First-principles data

Formula  Symmetry  measured  Functional  Remark  Average volume per atom [Å³/atom]
Sr6AlGaO2  Fm-3m  -  OFR2  -  26.7
AuAgIn  P4/nmm  -  r2SCAN meta-GGA  -  19.3
CdCl2  R-3m  volume = 24.94 Å³/atom (diffraction)  r²SCAN+D3(BJ)  -  24.7
Li4La3SbO8  I4mm  -  SevenNet-0 (machine-learned potential)  -  14.3
KF  Pm-3m  KF (Fm-3m): volume = 19.11 Å³/atom (diffraction)  r2SCAN meta-GGA  -  16.1
Au4Bi4O4Se3S  Imm2  -  SevenNet-l3i5 (machine-learned potential)  -  19.5
CdBe2Se2S  Cc  -  DFT (PBEsol)  -  19.0
Ni2AuSn4  C2/m  -  MACE-MPA-0 (machine-learned potential)  -  20.5
Pt2PdSn6  P-3m1  -  PET-OMat-S (machine-learned potential)  -  23.4
RuIrS4  P2_1/c  -  r2SCAN meta-GGA  -  15.2
Zr4SeS  C2/m  -  DFT (PBEsol)  -  20.5
MoPt3Pd3  P6_3/m  -  PET-OMAD-S (machine-learned potential)  -  14.7
Na3CrO4  I-42m  -  r2SCAN meta-GGA  -  14.5
MgSn3O4  C2/m  -  HSE06+D3  -  17.3
NbB (niobium monoboride)  Fm-3m  NbB (Cmcm): volume = 11.39 Å³/atom (diffraction)  PET-OMat-S (machine-learned potential)  -  12.4
Ti5AlPb2  I4/mcm  -  EAM (force field)  doubtful: it relaxed to a cell whose proportions differ from the given one's by over 8%  22.3
MnPt4Zn3  Pmmm  -  r²SCAN+rVV10  -  14.2
HfIn2  I41/amd  -  r2SCAN meta-GGA  -  21.7
Ti5S4  I4/m  -  DFT (PBEsol)  -  15.9
Ni8P  I4/mmm  -  r2SCAN meta-GGA  doubtful  10.4
HfTiO  P2/m  -  r2SCAN meta-GGA  -  13.7
TlF (thallous fluoride)  Pmmn  TlF (Pma2): volume = 20.52 Å³/atom (diffraction)  SevenNet-0 (machine-learned potential)  doubtful: it relaxed to a cell whose proportions differ from the given one's by over 8%  25.0
RbMnBr3 (rubidium manganese tribromide)  P6_3/mmc  volume = 31.55 Å³/atom (diffraction)  SOGGA  not the ground state  29.9
MgZrNi2  Fm-3m  -  EAM (force field)  -  16.0